DFT results

mBJ predicts that SbPO5 [C2/c] has a theoretical band gap of 4.07 eV.
PBEsol gives RbKSn2O3 [R-3m] a theoretical band gap of 1.12 eV.
HSE06 gives cubic BAs [F-43m] a theoretical band gap of 1.91 eV. In experiments on it, the band gap is 1.8 eV (approximate value).
MS2 gives scheelite-type WPbO4 [I4_1/a] a theoretical band gap of 3.14 eV. When it is measured, the band gap is 4.7 eV (thermoluminescence and photocurrent).